Calculated properties

compound & space group & system & theory & remark & result & experiment \\
\hline
As1 Hf2 Zr1 & Cmcm & - & r²SCAN & - & net magnetic moment μ 0.0 Bohr magnetons per atom & - \\
Cu1 N1 Zr3 & Cmcm & neutral vacancy on the N sublattice (V(N)), N-rich conditions & r²SCAN & - & E_form 4.7 eV & - \\
Ba1 Co1 O5 Sm2 & Immm & - & r2SCAN+U & - & rigidity modulus 64 GPa; E 165 GPa & - \\
O8 Zn2 Zr3 & P4₃32 & - & HSE & - & net magnetic moment μ 0.0 Bohr magnetons per atom & - \\
Cr8 Cu7 Ni1 O32 & P-1 & - & r2SCAN+U & - & volumetric mass density 4.23 g/cm³; energy relative to the most stable decomposition products 5 meV/atom & - \\
ordered CdTe₀.₅Se₀.₅ & P-4m2 & - & DD-RSH-CAM with spin-orbit coupling & - & calculated bandgap difference (lowest direct − fundamental, DD-RSH-CAM) 0.00 eV & - \\
Ge3 Se2 Te1 & P3m1 & wavelength: 589 & HSE06 with independent particles & - & optical absorption coefficient at 589 nm (HSE06 bands) 38.59 per μm; electronic contribution to the relative permittivity from HSE06 bands at the independent-particle level 21.56 & - \\
C27 Ru1 Si26 & F-43m & - & r²SCAN & - & rigidity modulus 194 GPa; E 452 GPa & - \\
Ba8 Cr7 F40 Sb1 & P1 & - & r2SCAN+U & the magnetic order is undecided & net magnetic moment μ 0.1 Bohr magnetons per atom & - \\
In1 Si1 Te3 & P-31m & In interstitial (Inᵢ) & a hydrogen-like model (on r2SCAN+rVV10's band mass) & a hydrogen-like estimate & E_C − E_D (HSE06) 0.02 eV & - \\
O3-NaScO₂ & - & - & r2SCAN+rVV10 & - & formation energy per atom -3.2 eV atom⁻¹ & - \\
As1 In3 Te3 & Cm & - & r2SCAN+rVV10 & - & volumetric mass density 5.68 g/cm³; energy relative to the most stable decomposition products 9 meV/atom; cohesion energy 3.04 eV atom⁻¹ & - \\
TiBe4 & I4/mmm & (101) surface & r²SCAN & - & surface energy per unit area 2.6 J/m² & - \\
Cl4 Rb2 Se1 & I4/mmm & - & r²SCAN & - & formation energy per atom -1.5 eV atom⁻¹ & - \\
Bi1 O3 Zn1 & R3 & - & r2SCAN+rVV10 & - & volumetric mass density 8.55 g/cm³; energy relative to the most stable decomposition products 108 meV/atom; cohesion energy 3.82 eV atom⁻¹ & - \\
In1 Se1 & R3m & - & HSE06+D3 & - & net magnetic moment μ 0.0 Bohr magnetons per atom & - \\
rock-salt YbO & - & - & HSE & - & calculated energy gap 0.6 eV & YbO (Fm-3m): band gap 0.25 eV (film, optical absorption) \\
B2 Ga4 O9 & Pmn2₁ & - & r²SCAN & - & self-trapping energy for holes 0.977 eV; self-trapped hole level depth 2.25 eV & - \\
Ni4Ge3Si & P21/m & (012) surface & the study of adsorption in HSE06 (starting from r2SCAN's structures) & - & HSE06 adsorption energy of H -0.57 eV; HSE06 adsorption energy of CH₃ -0.23 eV; HSE06 adsorption energy difference E_ads(H) − E_ads(CH₃) -0.34 eV & - \\
La2SiO5 & P21/c & neutral O vacancy, O-rich & r²SCAN & - & E_form 5.8 eV & - \\
In3 Pu1 & Pm-3m & - & r²SCAN & - & maximum atomic magnetic moment μ_max 5.30 μ_B; magnetic polarization J 0.00 T; absolute value of the spin polarization at E_F 0.00 %; energy advantage of parallel spin alignment over the best alternative arrangement -97 meV per magnetic atom & - \\
Ag2 Cu1 O4 P1 & P1 & - & PBE0 & - & volume per atom 13 Å³/atom & - \\
ordered Mg₀.₂₅Zn₀.₇₅Te (102) surface & I-42m & - & r²SCAN & - & r2SCAN molecular adsorption energy of H₂ -0.09 eV & - \\
Ge1 Hf1 O4 & I4₁/amd & - & DD-r2SCANH with spin-orbit coupling & - & lowest direct band-to-band transition energy minus band gap in DD-r2SCANH 0.00 eV & - \\
Ni3Ti-type HfPd₃ (0001) surface & - & - & RPA, on RPBE's structures & - & RPA adsorption energy of H -0.65 eV; RPA adsorption energy of CO -0.64 eV; E_ads(H) − E_ads(CO) (RPA) -0.02 eV & - \\
Zr8Al16C19F & R3m & no spin & r²SCAN & - & volume per atom 12 Å³/atom & - \\
Fe3Co4Si & I4/mmm & neutral Co vacancy & r²SCAN & - & vacancy-induced change in total magnetic moment -2.5 μ_B & - \\
Ba4MgSi2N6 & Fddd & (011) surface & r2SCAN+rVV10 & - & surface energy per unit area 0.7 J/m² & - \\
Ag2MgSiS4 & I-42m & - & r²SCAN & no self-trapped carrier was found & self-trapping energy for holes 0.00 eV & - \\
Li1 O2 Sc1 & I4₁/amd & - & r2SCAN+rVV10 & - & formation energy per atom -3.3 eV atom⁻¹ & - \\
BaRhSn4 & Cmcm & neutral Sn vacancy & r²SCAN & - & vacancy-induced change in total magnetic moment 0.00 μ_B & - \\
C2 N4 Ti9 & P-3c1 & dilute solid solution of tin & r²SCAN & - & E_sol(Sn) 4.17 eV; dissolution energy of tin at saturation 4.81 eV; change in crystal volume on incorporating a single tin impurity 22.0 Å3 & - \\